Ba2CoMoO6 [Fm-3m] (at 10 GPa) was studied in r2SCAN, where its N(E) within ~0.2 eV of EF equals 0.427 states/eV per atom, its spin polarization around the Fermi energy equals -100 % and its largest atomic spin magnetic moment equals 2.718 μ_B. In the lab, Ba2CoMoO6 (Fm-3m) at ambient pressure shows an ordered moment of 2 μB (for Co, 4 K, neutron diffraction).